Simulation summary

According to PBEsol, ordered Ga<sub>1.5</sub>Al<sub>0.5</sub>NP (Cmm2) (+2.4% biaxial strain parallel to (001)) has an atomic volume of 15.5 Å³ per atom.
At the r2SCAN level, hexagonal YAlO<sub>3</sub> (P6<sub>3</sub>/mmc) shows an atomic volume of 11.7 Å³ per atom. Experiment gives it a volume of 12.34 Å³/atom (diffraction).
According to MACE-MPA-0 (machine-learned potential), CuAu-ordered InGaP2 (P-4m2) has an atomic volume of 23.8 Å³ per atom.
According to PBE, TaRuS<sub>4</sub> (P2<sub>1</sub>/c) (pressure: 15 GPa) has an atomic volume of 15.5 Å³ per atom.